* rutile TiO2 (space group P42/mnm), +2% uniaxial strain along [001]: GGA-PBEsol atomic volume 10.4 Å³/atom [observed: unstrained TiO2 (P42/mnm): volume = 10.41 Å³/atom (diffraction)]
* PbO (space group P4/nmm), on the lattice of SnO: DFT-LDA min. optical phonon freq. at Γ (imag. as negative) 100.6 cm-1
* YAsGa4Al2N8 (space group I-4m2): PET-OMat-S (machine-learned potential) atomic volume 12.7 Å³/atom
* Si2GeO6 (space group C222), +1.5% biaxial strain in the (001) plane: HSE06@PBE theoretical minimum direct energy gap 6.611 eV
* zinc-blende ZnS (space group F-43m): GW (G0W0@LDA) theoretical electronic band gap 3.40 eV [observed: band gap = 3.7 eV (sphalerite, 0 K)]
* Mg2AsI (space group P3m1): PET-OMat-S (machine-learned potential) elastic tensor component C44 5.41 GPa, ν_VRH 0.329
* MnCo7 (space group P4/mmm), +1.5% uniaxial strain along [100]: GGA-PBEsol atomic volume 10.3 Å³/atom
* KBiO2 (space group R-3m): GGA-PBE (remark: without LO-TO splitting) highest phonon wavenumber at q = 0 (without LO–TO splitting) 383 cm-1
* RbH8AlN4 (space group P4/n): GGA-PBEsol unit-cell parameter a 7.146 Å, lattice parameter c 5.181 Å, theoretical density 2.216 g/cm3, average nearest-neighbor distance 1.222 Å [observed: a = 7.406, c = 5.386 Å (diffraction)]
* NbSiC2 (space group P6_3mc): GGA-PBEsol heat of formation 0.13 eV atom⁻¹
* LuGaPb (space group Imma): revPBE+D3(BJ) (remark: doubtful: it includes the strain energy of another functional's geometry) heat of formation -0.18 eV atom⁻¹
* tetragonal PbVO3, spins alternating (001) planes: GGA-PBE (remark: doubtful: it includes the strain energy of another functional's geometry) energy relative to the solution obtained from ferromagnetic initial spins 8.36 meV per V atom
* B6AsSb5 (space group P3m1): SevenNet-0 (machine-learned potential) compression modulus 119 GPa
* Li2Fe3TeO8 (space group P63mc): PBE+D2 net spin moment 0.98 μB per atom
* Pb6ZnSe7 (space group R-3m): GGA-PBE (remark: doubtful: it includes the strain energy of another functional's geometry) heat of formation -0.51 eV atom⁻¹
* Fe3Co2Ni (space group Cmmm), -1% biaxial strain in the (001) plane: EAM (force field) (remark: doubtful: it relaxed to a cell whose proportions differ from the given one's by over 8%) atomic volume 11.4 Å³/atom
* WMo3 (space group P2/m), +3% biaxial strain in the (001) plane: EAM (force field) atomic volume 16.3 Å³/atom
* TaNbO5 (space group I4mm): GGA-PBEsol (remark: without LO-TO splitting) highest phonon wavenumber at q = 0 (without LO–TO splitting) 1023 cm-1
* HfZr2TiO8 (space group C222), +1% biaxial strain in the (001) plane: r²SCAN distance from Ti to its farthest first-shell neighbor 2.033 Å, lattice strain perpendicular to the (001) planes -1.191 %
* Ga3AlN4 (space group P-43m), -1% biaxial strain in the (001) plane: GGA-PBEsol elastic strain energy 1.920 meV/atom, average in-plane stress (σ_xx + σ_yy)/2 (tensile > 0) -2.720 GPa
* WMoSSe3 (space group P3m1), +2% uniaxial strain along [11-20], other dimensions held: PBE+D3(BJ) average nearest-neighbor distance 2.489 Å, distance from sulfur to the closest atom in its first coordination shell 2.412 Å, distance from S to its farthest first-shell neighbor 2.425 Å
* GeSi3 (space group C2/m): HSE06@PBE theoretical minimum direct energy gap 1.417 eV
* GaAl2PAs2 (space group P3m1), at 2 GPa: DFT-LDA orientationally averaged electronic relative permittivity ε_r,∞ 10.29
* rock-salt BaSe (space group Fm-3m), at 1 GPa: PET-OMat-S (machine-learned potential) atomic volume 36.4 Å³/atom [observed: BaSe (Fm-3m) at ambient pressure: volume = 35.94 Å³/atom (diffraction)]
* WHfTe4 (space group P3m1): r2SCAN+rVV10 density of states within about 0.2 eV of the Fermi energy 0.303 states/eV per atom
* FeMnNi (space group Fmm2): PET-OMat-S (machine-learned potential) Hill-averaged shear modulus G_H 67.53 GPa, Young's modulus (Voigt–Reuss–Hill average) 165.9 GPa [observed: FeMnNi (alloy, Fm-3m): shear modulus = 76.1 GPa (293 K)]
* Cr3TaCN3 (space group P3m1): GGA-PBEsol (remark: without LO-TO splitting) highest phonon wavenumber at q = 0 (without LO–TO splitting) 750 cm-1
* In2Al2AsSb3 (space group Pmm2): SevenNet-l3i5 (machine-learned potential) Hill-averaged shear modulus G_H 17.25 GPa, Young's modulus (Voigt–Reuss–Hill average) 45.86 GPa, ν_VRH 0.329, estimated Vickers hardness (empirical correlation) 2.605 GPa, longitudinal sound velocity v_l (polycrystalline) 3.760 km/s, transverse acoustic velocity v_T in polycrystalline form 1.898 km/s
* Hf2GaAl (space group Cmmm): r²SCAN density of states within about 0.2 eV of the Fermi energy 0.651 states/eV per atom, average v_F 4.866 10⁵ m/s
* ThGa2 (space group P6/mmm), -0.75% biaxial strain in the (0001) plane: r²SCAN (remark: without LO-TO splitting) highest phonon wavenumber at q = 0 (without LO–TO splitting) 275 cm-1
* cubic WO3, +1% biaxial strain in the (001) plane, other dimensions held: r²SCAN (remark: without LO-TO splitting) highest phonon wavenumber at q = 0 (without LO–TO splitting) 578 cm-1
* SnSi2C3 (space group P3m1): DFT-LDA directionally averaged hole effective mass (harmonic mean) 0.497 m_0